{"formula": "YTi2Ga2Sb", "sg": "P4mm", "case": "at 2 GPa", "xc": "LDA", "volume [A^3/atom]": 19.0}
{"formula": "L12 Pd3Sn", "sg": "Pm-3m", "xc": "RPBE", "volume [A^3/atom]": 16.9, "expt.": "volume = 15.71 Å³/atom (diffraction)"}
{"formula": "KLaHf2O6", "sg": "Amm2", "xc": "GGA-PBEsol", "hole effective mass (harmonic mean over directions) [m0]": 1.311}
{"formula": "CoNiAl2", "sg": "R3m", "xc": "GGA-PBEsol", "density of states within about 0.2 eV of the Fermi energy [states/eV per atom]": 1.037, "Fermi velocity averaged over the Fermi surface [10⁵ m/s]": 2.323, "spin polarisation near the Fermi level [%]": -42.96, "maximum spin magnetic moment on a single atom [μ_B]": 1.048, "unscreened plasma energy averaged over polarisation directions [eV]": 4.875, "Drude ħω_p (ab-plane component) [eV]": 4.924}
{"formula": "SnPt2S6", "sg": "P-31m", "case": "ε_biax = +1% in the (0001) plane", "xc": "rev-vdW-DF2", "volume [A^3/atom]": 21.0}
{"formula": "Mg2GaAl3O8", "sg": "Cm", "case": "-2.4% strain applied along the [010] axis", "xc": "MACE-MPA-0+D3(BJ) (machine-learned potential)", "volume [A^3/atom]": 10.1}
{"formula": "YB3O6", "sg": "Ibam", "case": "ε_biax = +2.4% in the (100) plane, all other strains zero", "xc": "HSE06@PBE", "theoretical direct gap Eg,dir [eV]": 7.077}
{"formula": "Bi2O2Se", "sg": "I4/mmm", "xc": "GGA-PBE", "remark": "without LO-TO splitting", "highest optical phonon frequency at Γ [cm-1]": 417}
{"formula": "Li4AgF5", "sg": "R-3m", "case": "ε_biax = +3% in the (0001) plane, all other strains zero", "xc": "LDA", "theoretical band gap [eV]": 2.16}
{"formula": "wurtzite InP", "sg": "P63mc", "xc": "GGA-PBEsol", "me* [m0]": 0.05, "expt.": "InP (P63mc): electron mass = 0.078 m_e (nanostructure, along c, magneto-photoluminescence up to 29 T)"}
{"formula": "Ba4Fe6WO16", "sg": "C2", "xc": "r²SCAN", "maximum spin magnetic moment on a single atom [μ_B]": 3.950}
{"formula": "GaB3N2As2", "sg": "Pmm2", "xc": "LDA", "formation energy [eV per atom]": 0.03}